When PbSe4 (space group P212121) is calculated with r2SCAN+rVV10, the incompressibility is 18 GPa. When cubic vanadium gallium antimonide (VGa₃Sb₄) (space group P-43m) is calculated with r2SCAN+rVV10, the incompressibility is 55 GPa. When rhombohedral Li-Pd-Cu compound LiPd₂Cu₂ (space group R-3m) is calculated with r2SCAN, the incompressibility is 132 GPa. We ran r2SCAN on triclinic ZrScAcBaO₆ (space group P1) and found that its incompressibility is 157 GPa. We ran r2SCAN on ScHf2Pt3SnGeBi (space group Imm2) and found that its incompressibility is 137 GPa. When SrMnSn (space group P4/nmm) is calculated with r2SCAN, the incompressibility is 42 GPa. We ran r2SCAN+rVV10 on tetragonal magnesium beryllium telluride (MgBeTe₂) (space group I-42d) and found that its incompressibility is 48 GPa. When orthorhombic bismuth metasilicate (space group Cmc2₁) is calculated with r2SCAN+rVV10, the incompressibility is 87 GPa. Measurements on Bi2SiO5 (monoclinic ferroelectric, Cc) find a bulk modulus of 69 GPa (300 K, high-pressure synchrotron powder XRD). When hexagonal indium tantalum selenide (InTaSe₂) (space group P-6m2) is calculated with r2SCAN, the incompressibility is 49 GPa. When Hg2AsP3 (space group Pc) is calculated with r2SCAN+rVV10, the incompressibility is 61 GPa. We ran PBEsol on orthorhombic ThHgTeO₆ (space group P2₁2₁2₁) and found that its incompressibility is 110 GPa. We ran r2SCAN on rhombohedral Zr-Ti-Mo compound Zr₂Ti₂Mo (space group R-3m) and found that its incompressibility is 121 GPa.